| Crystal | Space group | Case | Method | Remark | net spin moment [Bohr magnetons per atom] | measured |
|---|---|---|---|---|---|---|
| MnFe$_2$Ni$_3$ | #123 | - | GGA-PBEsol | - | 1.82 | - |
| CaFe$_3$ZnAl | #10 | - | r2SCAN+rVV10 | - | 1.24 | - |
| MnNi$_3$ | #166 | - | HSE | - | 1.47 | MnNi3 (Cu3Au(L1_2) type, ordered, Pm-3m): saturation moment per atom 1.1 μB (extrapolated to 0 K, highest reported value) |
| CoNi$_3$Ag$_2$ | #10 | - | MS-B86bl | - | 0.62 | - |
| Ru2Rh2Co | Immm | - | DFT-LDA | - | 0.13 | - |
| MnOs$_2$Al$_3$ | #65 | - | GGA-PBEsol | - | 0.00 | - |
| K$_2$NiBr$_5$ | #107 | - | HSE | - | 0.12 | - |
| MgFePt$_2$ | #123 | +0.5% biaxial strain in the (001) plane | revTPSS | - | 0.90 | - |
| NiC$_2$N$_2$SeS | #8 | +3% uniaxial strain along [010] | HSE | - | 0.29 | - |
| CrFeCoGa | #216 | on the lattice of CrFeCoSi | GGA-PBEsol | doubtful | 0.48 | unstrained CrFeCoGa (cubic quaternary Heusler, LiMgPdSn type, F-43m): saturation moment per atom 0.5175 μB (8 K, magnetisation isotherm) |
| eta-Mn$_3$N$_2$ | #139 | +3% biaxial strain in the (001) plane, other dimensions held | HSE | - | 0.00 | - |
| Sr$_2$IrBiO$_6$ | #2 | on the lattice of Ba2IrBiO6 | DFT-LDA | - | 0.12 | - |
| YCo4Ga | F-43m | -3% uniaxial strain along [001], other dimensions held | SCAN | - | 1.00 | unstrained YCo4Ga (alloy, P6/mmm): saturation moment per atom 0.7167 μB (4 K, magnetisation to 9 T) |
| Ni$_6$FeSb | #65 | - | r²SCAN | - | 0.70 | - |
| MnAl | #123 | at 15 GPa | r²SCAN | doubtful: the cell isn't fully relaxed | 1.21 | - |
| Ca5VO6 | C2/m | -2% uniaxial strain along [010] | MVS | not the ground state | 0.25 | - |
| CoMoN$_2$ | #194 | - | optB88-vdW+SOC | - | 0.71 | - |
| FeRh$_2$In | #166 | - | mBEEF | not the ground state | 0.00 | - |
| Mn3CuN | P-4m2 | - | HSE | - | 0.00 | - |
| PrTeF | P4/nmm | - | B1WC | - | 0.67 | - |
| LaBiFe$_2$O$_6$ | #155 | - | AM05+U | - | 1.00 | - |
| NbFePtPd | I-4m2 | - | GGA-PBEsol | - | 0.45 | - |
| ilmenite (TiFeO$_3$) | - | - | GGA-PBEsol | - | 0.80 | - |
| RuCo$_2$Ag | #156 | - | OFR2 | - | 0.79 | - |
| FeCuAl | #129 | - | GGA-PBEsol | - | 0.61 | - |
| CoCu | P63/mmc | - | GGA-PBEsol | - | 0.79 | - |
| α-Sr$_2$VO$_4$ | - | - | TM | - | 0.14 | - |
| Ca$_3$MnCuO$_5$ | #44 | - | GGA-PBEsol | - | 0.37 | - |
| Ni7Cu | Fm-3m | on the lattice of Ni7Ag | OFR2 | - | 0.50 | - |
| Mg4VO5 | I4/m | - | LDA+SOC | not the ground state | 0.30 | - |
| TaNiP | #194 | on the lattice of HfNiP | r²SCAN | - | 0.00 | - |
| Ti$_2$Os | #164 | - | r2SCAN-L | - | 0.40 | - |